Task: estimate the LDA+U result for rock-salt TmTe (4f in valence).
Answer: elastic constant C33 121 GPa, elastic constant C44 21.0 GPa and elastic constant C66 21.0 GPa
In experiments on it, the C44 is 18.6 GPa (single crystal, 300 K).

Q: What does HSE06 give for monticellite (MgCaSiO4) (Pnma)?
A: The elastic constant C33 is 228 GPa, the elastic constant C44 is 61.8 GPa and the elastic constant C66 is 52.4 GPa.

Task: estimate the revTPSS result for NdScO3 (Pnma).
Answer: elastic constant C33 280 GPa, elastic constant C44 86.0 GPa and elastic constant C66 102 GPa

Task: estimate the rev-vdW-DF2 result for cubic Hf3N4 (I-43d).
Answer: elastic constant C33 450 GPa, elastic constant C44 135 GPa and elastic constant C66 135 GPa

Q: What does vdW-DF-cx give for BeAlSiO4(OH) (P21/c)?
A: The elastic constant C33 is 300 GPa, the elastic constant C44 is 100 GPa and the elastic constant C66 is 76.9 GPa.

Task: estimate the r2SCAN+rVV10 result for Mn2BaP2 (I4/mmm).
Answer: elastic constant C33 93.7 GPa, elastic constant C44 32.3 GPa and elastic constant C66 43.8 GPa

Task: estimate the optB88-vdW result for barite (BaSO4).
Answer: elastic constant C33 112 GPa, elastic constant C44 7.0 GPa and elastic constant C66 26.2 GPa

Task: estimate the r²SCAN result for SrN2O6 (Pa-3).
Answer: elastic constant C33 48.5 GPa, elastic constant C44 19.5 GPa and elastic constant C66 19.5 GPa
Measurements on it find a C44 of 14.6 GPa (single crystal, 293 K, ultrasonic).

Task: estimate the vdW-DF2 result for rock-salt EuTe.
Answer: elastic constant C33 77.5 GPa, elastic constant C44 15.4 GPa and elastic constant C66 15.4 GPa
When it is measured, the C44 is 16.3 GPa (77.6 K).

Task: estimate the RPBE result for MnP-type NiSi (Pnma).
Answer: elastic constant C33 218 GPa, elastic constant C44 101 GPa and elastic constant C66 120 GPa

Task: estimate the OFR2 result for rock-salt PbS.
Answer: elastic constant C33 150 GPa, elastic constant C44 19.7 GPa and elastic constant C66 19.7 GPa
When PbS (Fm-3m) is measured, the C44 is 24.8 GPa (300 K).

Q: What does LAK give for zircon-type ZrSiO4?
A: The elastic constant C33 is 473 GPa, the elastic constant C44 is 108 GPa and the elastic constant C66 is 48.0 GPa.
Measurements on it find a C33 of 490 GPa (zircon, single crystal, nonmetamict), a C44 of 113.1 GPa (single crystal, 295 K, adiabatic) and a C66 of 48.92 GPa (zircon, 293 K, resonant ultrasound spectroscopy).

Q: What does AM05 give for hcp Co?
A: The elastic constant C33 is 478 GPa, the elastic constant C44 is 114 GPa and the elastic constant C66 is 115 GPa.
When it is measured, the C33 is 357.4 GPa (α (hcp), single crystal, 298 K, adiabatic), the C44 is 75.5 GPa (hcp, single crystal) and the C66 is 71 GPa (single crystal, ultrasound).

Task: estimate the r2SCAN+rVV10 result for wurtzite BeO.
Answer: elastic constant C33 506 GPa, elastic constant C44 149 GPa and elastic constant C66 169 GPa
Experiment gives it a C33 of 494 GPa (bromellite, 298 K), a C44 of 148 GPa (bromellite) and a C66 of 152 GPa (single crystal).

Task: estimate the HSE06 result for NaBrO3 (P213).
Answer: elastic constant C33 51.2 GPa, elastic constant C44 16.1 GPa and elastic constant C66 16.1 GPa
In the lab, it shows a C44 of 15.05 GPa (single crystal).

Task: estimate the PBE+D3 result for melilite-type MgCa2Si2O7.
Answer: elastic constant C33 156 GPa, elastic constant C44 25.9 GPa and elastic constant C66 59.6 GPa
Experimentally, it has a C33 of 151 GPa (295 K, piezoelectric resonance), a C44 of 30 GPa (295 K, piezoelectric resonance) and a C66 of 54 GPa (295 K, piezoelectric resonance).

Task: estimate the r²SCAN result for K2MgC2O6 (R-3m).
Answer: elastic constant C33 64.8 GPa, elastic constant C44 9.8 GPa and elastic constant C66 62.7 GPa

Q: What does BLYP give for hcp Tb (P63/mmc)?
A: The elastic constant C33 is 73.9 GPa, the elastic constant C44 is 19.3 GPa and the elastic constant C66 is 22.0 GPa.
When it is measured, the C33 is 74.4 GPa (single crystal) and the C44 is 21.75 GPa (α, close-packed hexagonal, single crystal, 300 K).

Task: estimate the r²SCAN result for zircon VTbO4.
Answer: elastic constant C33 328 GPa, elastic constant C44 48.8 GPa and elastic constant C66 16.8 GPa
Experimentally, VTbO4 (I41/amd) has a C66 of 13.1 GPa.

Task: estimate the PBE0 result for AlTa2C MAX phase (P63/mmc).
Answer: elastic constant C33 363 GPa, elastic constant C44 161 GPa and elastic constant C66 78.5 GPa

Task: estimate the r2SCAN+D3 result for rutile-type CoF2 (remark: D3 may have made this false).
Answer: elastic constant C33 213 GPa, elastic constant C44 37.7 GPa and elastic constant C66 94.1 GPa

Task: estimate the optB88-vdW result for Ca2N (R-3m).
Answer: elastic constant C33 58.5 GPa, elastic constant C44 4.1 GPa and elastic constant C66 37.9 GPa

Q: What does r2SCANh give for orthorhombic perovskite ScSmO3?
A: The elastic constant C33 is 305 GPa, the elastic constant C44 is 90.9 GPa and the elastic constant C66 is 111 GPa.

Task: estimate the r2SCAN+D3 result for SnTi2C MAX phase.
Answer: elastic constant C33 293 GPa, elastic constant C44 109 GPa and elastic constant C66 101 GPa

Q: What does revPBE+D3 give for CrPdO2 delafossite?
A: The elastic constant C33 is 515 GPa, the elastic constant C44 is 46.3 GPa and the elastic constant C66 is 62.3 GPa.

Q: What does optB88-vdW give for ceria (CeO2) (Fm-3m)?
A: The elastic constant C33 is 333 GPa, the elastic constant C44 is 53.6 GPa and the elastic constant C66 is 53.6 GPa.
As measured, it has a C44 of 60 GPa (Brillouin scattering).

Q: What does r2SCAN+D3 give for Si?
A: The elastic constant C33 is 169 GPa, the elastic constant C44 is 82.2 GPa and the elastic constant C66 is 82.2 GPa.
Measurements on it find a C33 of 165.7 GPa (single crystal, literature standard; sample axes, axes 1 and 2 not cube axes) and a C44 of 79.6 GPa (diamond, single crystal, pure).

Q: What does r2SCAN0 give for L12 Rh3Nb?
A: The elastic constant C33 is 501 GPa, the elastic constant C44 is 211 GPa and the elastic constant C66 is 211 GPa.

Q: What does r2SCAN+rVV10 give for Mn2Al3Si3O11(OH)3 (P21/m)?
A: The elastic constant C33 is 290 GPa, the elastic constant C44 is 68.6 GPa and the elastic constant C66 is 93.7 GPa.

Q: What does LDA give for rutile MgF2?
A: The elastic constant C33 is 215 GPa, the elastic constant C44 is 55.4 GPa and the elastic constant C66 is 107 GPa.
Measurements on it find a C33 of 201 GPa (single crystal), a C44 of 55.2 GPa (single crystal, 298 K, ultrasonic pulse) and a C66 of 97.8 GPa (single crystal, 298 K, ultrasonic pulse).

Q: What does revPBE give for YNi2B2C (I4/mmm)?
A: The elastic constant C33 is 260 GPa, the elastic constant C44 is 59.5 GPa and the elastic constant C66 is 122 GPa.
Measurements on it find a C33 of 261 GPa (single crystal, 300 K, resonant ultrasound spectroscopy), a C44 of 67 GPa (single crystal, 300 K, ultrasonic time of flight) and a C66 of 140 GPa (77 K, ultrasonic phase method).

Q: What does revPBE+D3 give for Bi2MnTe4 (R-3m) (remark: D3 may have made this false)?
A: The elastic constant C33 is 61.0 GPa, the elastic constant C44 is 37.7 GPa and the elastic constant C66 is 27.6 GPa.